Compound & Space group & System & Theory & Result & experiment \\
\hline
thiogallate-type CdAl$_2$Se$_4$ & - & - & r²SCAN & CBM effective mass 0.21 m₀ & - \\
InP & - & +2.4% axial strain in the [111] direction & SevenNet-l3i5+D3(BJ) (machine-learned potential) & energy difference ΔE with respect to the unstrained lattice 4.785 meV atom⁻¹; uniaxial stress (+ tensile, − compressive) 2.499 GPa & - \\
rock-salt CaSe & Fm$\bar{3}$m & - & HSE & calculated minimum direct band gap 4.004 eV & smallest direct gap = 4.9 eV \\
WMoAgAl5 & P4/mmm & - & PET-OMat-S (machine-learned potential) & bulk modulus 144 GPa & - \\
TiVCN & P3m1 & - & GGA-PBEsol & crystallographic density D$_x$ 5.566 g/cm^3; mean NN distance 2.091 Å; length of lattice vector a 2.842 Å; c-axis lattice parameter 5.324 Å; average V-site bond length (6 nearest neighbors) 2.078 Å & - \\
ordered In$_{0.75}$Ga$_{0.25}$Sb & P$\bar{4}$3m & - & PET-OMAD-S (machine-learned potential) & volume per atom 33.0 A^3/atom & - \\
zinc-blende GaSb & F-43m & +1.5% uniaxial strain along [111] & PET-MAD-S 1.6 (machine-learned potential) & energy difference ΔE with respect to the unstrained lattice 1.767 meV atom⁻¹; uniaxial stress (+ tensile, − compressive) 1.313 GPa & - \\
cubic diamond (C) & - & - & GGA-PBE & G$_H$ 520.3 GPa; modulus of elasticity (Hill average) 1115 GPa; elastic stiffness c11 1052 GPa; elastic stiffness c12 124.2 GPa; elastic stiffness c44 561.7 GPa & shear modulus = 533 GPa (diamond, polycrystal, 298 K), Young's modulus = 1140 GPa (single crystal, GHz ultrasonic interferometry), C11 = 1076 GPa (diamond, single crystal, 293 K, ultrasonic), C12 = 125 GPa (diamond, single crystal, 298 K, adiabatic), C44 = 577 GPa (diamond, 293 K) \\